* WPb2 (0001) (P6222), 7.6 Å film: PBEsol calculated band gap E_g 0.00 eV
* Hf5TiC6 (C2/m), (100) surface, 4.8 Å film: PBEsol calculated band gap E_g 0.00 eV
* BiSb3S2Te4, isolated sheet: HSE06@PBE calculated band gap E_g 1.14 eV
* Ca2N (dicalcium nitride) (R-3m), (11-20) surface plane, 10.7 Å film: PBE calculated band gap E_g 0.00 eV
* PtSb, slab cut parallel to the (10-10) plane, about 11 Å thick, with Pb for the outermost Sb: revPBE calculated band gap E_g 0.00 eV
* In3PAsSb (Imm2), (010) surface, 6.6 Å film: PBE calculated band gap E_g 0.28 eV
* α-GeTe (R3m): HSE06 (remark: doubtful) calculated band gap E_g 1.09 eV [experiment: optical gap 0.5 eV]
* alpha-cristobalite silica (100) (P41212), 12.7 Å film: HSE06 calculated band gap E_g 3.84 eV [experiment: bulk SiO2 (amorphous, fused silica): band gap 9.0 eV (298 K)]
* ordered Sc0.5Al0.5N (11-20) (R-3m), 9.1 Å film: BLYP calculated band gap E_g 0.97 eV
* ordered Hf0.2Ti0.8N (001) (Immm), 7.6 Å film: PBEsol calculated band gap E_g 0.00 eV
* h-MgO (P63/mmc), (10-10) surface, 12.1 Å film: HSE06@PBE calculated band gap E_g 4.66 eV [experiment: bulk MgO (phase not stated): band gap 7.8 eV (bulk value, approximate)]
* Re2C (10-10) (P63/mmc), 9.9 Å film: PBE calculated band gap E_g 0.00 eV
* NiRu3Si8 (Pm-3m): RPBE calculated band gap E_g 0.00 eV
* AlCu (11-20) (P-6m2), 5.5 Å film: LDA calculated band gap E_g 0.00 eV [experiment: bulk AlCu (body-centered orthorhombic): band gap 0 eV (metallic, no gap)]
* Bi2Sb4Te9 (C2/m), isolated sheet, 2 layers: PBEsol+D3 calculated band gap E_g 0.47 eV
* CdTe (cadmium telluride), (110) surface plane, 11.5 Å film: HSE06@PBE calculated band gap E_g 2.02 eV [experiment: CdTe (F-43m): band gap 1.4 eV (p-type electrode)]
* Ge3Si (P63mc), (10-10) surface, 3.4 Å film, hydrogen-capped: LDA calculated band gap E_g 1.77 eV
* Ge4S3Se5 (C2), (100) surface, 5.1 Å film: HSE06@PBE calculated band gap E_g 1.44 eV
* ordered Ba0.75Ca0.25TiO3 (Im-3m): PBE calculated band gap E_g 1.78 eV
* ordered MgSn2.5Ge0.5O4 (Pm): HSE06@PBE calculated band gap E_g 1.10 eV
* PdNi (001) (C2/m), 4.3 Å film: LDA calculated band gap E_g 0.00 eV
* Si6GeC5 (Pm): PBE calculated band gap E_g 0.00 eV
* half-Heusler HfNiSn (F-43m), (110) surface, 4.3 Å film: PW91 calculated band gap E_g 0.33 eV [experiment: HfNiSn (F-43m): band gap 0.49 eV (roughly, above 200 K, from the activation of conduction, on a single crystal)]
* ordered Cd0.5Zn0.5S0.5Se0.5 (R3m): HSE06@PBE calculated band gap E_g 1.39 eV [experiment: Cd0.5Zn0.5S0.5Se0.5 (wurtzite, P63mc): band gap 2.45 eV (film, 300 K, optical transmission)]
* Ga2Al2SiO8 (001) (C2/m), 22.4 Å film: PBE0 calculated band gap E_g 4.21 eV
* Al2O3 (alumina), slab cut parallel to the (100) plane, about 12 Å thick, with In for the outermost Al: HSE06@PBE calculated band gap E_g 4.64 eV
* rock salt lanthanum nitride: r²SCAN calculated band gap E_g 0.23 eV
* ordered AlP0.5As0.5 (R3m): PBE+D3(BJ) calculated band gap E_g 1.36 eV
* GaBAsSb (11-20) (R3m), 7.7 Å film: HSE06@PBE calculated band gap E_g 1.15 eV
* AlInO3 (R3c): HSE06@PBE calculated band gap E_g 4.03 eV
* chalcopyrite cadmium germanium arsenide (I-42d): PBEsol+D3(BJ) calculated band gap E_g 0.00 eV [experiment: band gap 0.55 eV (chalcopyrite)]
* W2MoGeSi5 (Fmm2): LDA calculated band gap E_g 0.00 eV